compound; space group; case; functional; remark; top optical phonon [cm⁻¹]; measured
lutetium scandium oxide (LuScO3); #140; at the lattice parameters of BiScO3; DFT (PBE); without LO-TO splitting; 711; -
MnFe2Co9; #123; -; MEAM (force field); without LO-TO splitting; 278; -
TiTaC2; Pmmn; -; DFT (r2SCAN); without LO-TO splitting; 672; -
PbHgTe2; #166; -; MACE-MPA-0 (machine-learned potential); without LO-TO splitting; 94; -
orthorhombic perovskite potassium metaniobate; -; -; optB88-vdW; without LO-TO splitting; 575; highest zone-centre phonon = 600 cm⁻¹ (orthorhombic perovskite, ceramic, 300 K, Raman)
CoPt; #221; -; DFT (PBEsol); "doubtful; without LO-TO splitting"; 208; -
Mg5ZnSe6; #65; -; MACE-MPA-0 (machine-learned potential); without LO-TO splitting; 208; -
ordered MgS0.2Te0.8; #160; -; PET-MAD-S 1.6 (machine-learned potential); without LO-TO splitting; 369; -
Al6Se5S; #8; -; PET-OMat-S+D3(BJ) (machine-learned potential); without LO-TO splitting; 461; -
PbCdSe2; #187; -; DFT (LDA); without LO-TO splitting; 224; -
SbTaS4; #8; -; DFT (LDA); without LO-TO splitting; 376; -
Hf2Ta3N5; #166; -; PET-OMat-S (machine-learned potential); without LO-TO splitting; 542; -
ordered GaP0.5As0.5; #115; at the lattice parameters of In2PAs; PET-OMAD-S (machine-learned potential); without LO-TO splitting; 261; -
B4 magnesium monoxide; -; -2.4% axial strain in the [1-100] direction; MACE-MPA-0+D3(BJ) (machine-learned potential); without LO-TO splitting; 537; unstrained MgO (rocksalt, Fm-3m): highest zone-centre phonon = 396 cm⁻¹ (single crystal, 300 K, infrared spectroscopic ellipsometry)
Sc2GaAlO6; #187; -; DFT (LDA); without LO-TO splitting; 764; -
ordered NaBr0.75Cl0.25; #221; -; DFT (PBEsol); without LO-TO splitting; 172; -
ordered In0.5Ga0.5As; #156; at the lattice parameters of InGaP2; DFT (PBEsol); without LO-TO splitting; 293; -
GeZnTe2; #166; -; DFT (LDA); without LO-TO splitting; 167; -
antiperovskite Ca3SnO; #221; -; CHGNet 0.3.0+D3(BJ) (machine-learned potential); without LO-TO splitting; 190; -
CsNaTe; #129; -; DFT (PBE); without LO-TO splitting; 168; -
gallium(III) antimonide-I; -; -; DFT (PBEsol); without LO-TO splitting; 220; highest zone-centre phonon = 225.6 cm⁻¹ (zinc blende, Raman scattering)
Re2FeB2; #127; -; SevenNet-0 (machine-learned potential); "doubtful: it relaxed to a cell whose proportions differ from the given one's by over 8%; without LO-TO splitting"; 693; -
wurtzite zinc monoxide; -; +1% axial strain in the [1-100] direction; PW91; without LO-TO splitting; 535; unstrained ZnO (P63mc): highest zone-centre phonon = 551.7 cm⁻¹ (single crystal, 10 K, inelastic neutron scattering)
rock-salt titanium(IV) carbide; #225; +2% axial strain in the [001] direction; DFT (r2SCAN); without LO-TO splitting; 515; -
Si3GeSn2; I-4m2; at 1 GPa; GFN1-xTB (tight binding); without LO-TO splitting; 377; -
vanadium(IV) selenide (VSe2); -; 2D sheet, biaxial in-plane strain ε = +2.4%; DFT (PBEsol); "not the ground state; without LO-TO splitting"; 347; -
cubic germanium(II) sulfide; #225; at 15 gigapascals; SCAN; without LO-TO splitting; 53; -
GaAl2PAs2; #119; (001) plane strained biaxially by +1%; PBE+D3(BJ); without LO-TO splitting; 412; -
HfSiO4; Cmmm; +1.2% biaxial strain in the (100) plane; DFT (PBE); without LO-TO splitting; 814; unstrained HfSiO4 (I41/amd): highest zone-centre phonon = 1022 cm⁻¹ (powder, Raman spectroscopy)
Ta2WGeSi4; #25; -; MACE-MPA-0 (machine-learned potential); without LO-TO splitting; 244; -
VTaSi4; #38; -; SevenNet-l3i5 (machine-learned potential); without LO-TO splitting; 454; -
MgCd2ZnS4; #156; at the lattice parameters of MgCd2ZnSe4; DFT (PBEsol); without LO-TO splitting; 306; -